Calculated properties

rutile SnO2 (P42/mnm), -2% biaxial strain in the (110) plane / rigid-ion Morse (force field) (remark: without LO-TO splitting) / highest phonon wavenumber at q = 0 (without LO–TO splitting): 901 1/cm [experiment: unstrained SnO2 (rutile, P42/mnm): highest zone-centre phonon = 777 cm⁻¹ (single crystal, B2g mode)]
simple cubic elemental selenium (Pm-3m) / PET-OMat-S (machine-learned potential) / Voigt–Reuss–Hill shear modulus: 4.13 GPa / E_VRH: 12.08 GPa / C11: 62.55 GPa / C12: 53.10 GPa / C44: 3.77 GPa / isotropic Poisson ratio (VRH): 0.464 [experiment: Se (amorphous): Young's modulus = 10 GPa, Poisson's ratio = 0.323; Se (gray, P3121): shear modulus = 6.46 GPa]
Pb2OF2 (Cmmm) / DFT (PBEsol) / m_e*: 0.20 m_e
K2ClBr (P4mm) / DFT (PBE) / volumetric mass density: 2.656 g/cm3 / average nearest-neighbor distance: 3.386 Å / lattice constant a: 3.925 Å / c: 23.56 Å / avg. 1NN shell distance (K site): 3.575 Å
Al2O3 (R-3), -3% biaxial strain in the (0001) plane / DFT (PBE) (remark: without LO-TO splitting) / highest phonon wavenumber at q = 0 (without LO–TO splitting): 760 1/cm [experiment: unstrained Al2O3 (corundum, R-3c): highest zone-centre phonon = 751 cm⁻¹ (ceramic, Raman backscattering)]
alpha-AlF3 (R-3c) / HSE06@PBE / calculated smallest valence-to-conduction band gap at the same k-point: 9.924 eV [experiment: band gap = 11.0 eV (approximate value)]
AgVO2F2 (P2_1/m) / PBE+U / E_form: -2.11 eV per atom
HfPt6Si6 (P6/mmm) / DFT (PBE) (remark: doubtful) / density of states N(E) averaged over approximately E_F ± 0.4 eV: 0.460 states/eV per atom
YbMn2SbBi (P3m1) / MACE-MPA-0 (machine-learned potential) / lowest zone-center optical phonon frequency (negative if imaginary): 54.15 1/cm
CsKO (F-43m), +0.8% biaxial strain in the (111) plane / DFT-LDA / calculated smallest valence-to-conduction band gap at the same k-point: 2.444 eV
WMoS2Se2, nanosheet, +2.25% biaxial strain in its plane / PET-OMat-S (machine-learned potential) / lowest zone-center optical phonon frequency (negative if imaginary): 109.0 1/cm
Ba2FeNbO6 (barium ferroniobate) (P4/mmm), -1.5% biaxial strain in the (001) plane / DFT (PBE) / lattice constant a: 3.979 Å / c: 8.624 Å / volumetric mass density: 6.316 g/cm3 / average nearest-neighbor distance: 2.152 Å / d_min(Nb–first shell): 1.984 Å / maximum first-shell bond length around niobium: 1.990 Å
BaCaAu2Si2 (Pmm2), -1.5% uniaxial strain along [001] / PET-OMAD-S (machine-learned potential) / average volume per atom: 23.9 A^3/atom
Ta4Co7Cu (C2/m), -0.5% biaxial strain in the (100) plane / MACE-MPA-0 (machine-learned potential) / ΔE vs. the undeformed cell: 0.725 meV/atom / half-trace of the in-plane stress tensor (compression negative): -1.822 GPa
In4GeO8 (C2/m) / DFT-LDA (remark: doubtful) / directional harmonic mean hole mass ⟨1/m_h*⟩⁻¹: 4.594 m_e
wurtzite indium monophosphide / r2SCAN meta-GGA / m_e*: 0.08 m_e [experiment: InP (P63mc): electron mass = 0.078 m_e (nanostructure, along c, magneto-photoluminescence up to 29 T)]
α-Bi2SeO5 (Aem2), -4.5% biaxial strain in the (100) plane / DFT-LDA / directional harmonic mean hole mass ⟨1/m_h*⟩⁻¹: 2.055 m_e
theophrastite (H2NiO2), +0.75% biaxial strain in the (0001) plane / LDA+U / average volume per atom: 7.2 A^3/atom [experiment: unstrained H2NiO2 (P-3m1): volume = 7.80 Å³/atom (293 K, diffraction)]
CuHP2O6 (R32) / PBE+D3(BJ) / average volume per atom: 7.4 A^3/atom
Si2GeO6 (C222) / PBE0@PBE / calculated smallest valence-to-conduction band gap at the same k-point: 7.424 eV
lithium niobite (LiNbO2), +3% biaxial strain in the (0001) plane, other dimensions held / GW (G0W0@PBEsol) / calculated smallest valence-to-conduction band gap at the same k-point: 2.214 eV
InAlAsSb (Pmm2) / PBE+D3(BJ) / lowest zone-center optical phonon frequency (negative if imaginary): 53.11 1/cm
VPtSSe3 (P3m1) / TPSS / total magnetic moment per atom: 0.21 μB per atom
TlGaSSe (P3m1) / PET-OMAD-S (machine-learned potential) (remark: doubtful: it includes the strain energy of another functional's geometry) / E_form: -0.33 eV per atom
cubic caesium manganese fluoride (Pm-3m) / PBE+U / elastic-constant Debye temperature T_D: 346.1 K
HfSn2SiO8 (Cmm2), -0.75% uniaxial strain along [010] / DFT (PBEsol) / average volume per atom: 11.0 A^3/atom
CoPt3Ge2Si2 (Pm) / MACE-MPA-0 (machine-learned potential) (remark: without LO-TO splitting) / highest phonon wavenumber at q = 0 (without LO–TO splitting): 345 1/cm
Li2AlInTe4 (I-4) / DFT (PBEsol) / E_form: -0.62 eV per atom
HfAsI (P3m1) / PBE+D3(BJ) / calculated VBM–CBM gap: 1.20 eV
Ni3Au3Sn2 (Pmm2) / DFT (PBE) / average volume per atom: 16.5 A^3/atom
Pd2Ni2GeSi3 (Pm), +1.5% biaxial strain in the (010) plane / r2SCAN meta-GGA / average volume per atom: 13.9 A^3/atom
wurtzite boron nitride / DFT (PBE) / calculated VBM–CBM gap: 5.15 eV [experiment: BN (hexagonal (α-BN), P63/mmc): band gap = 6.0 eV (approximate)]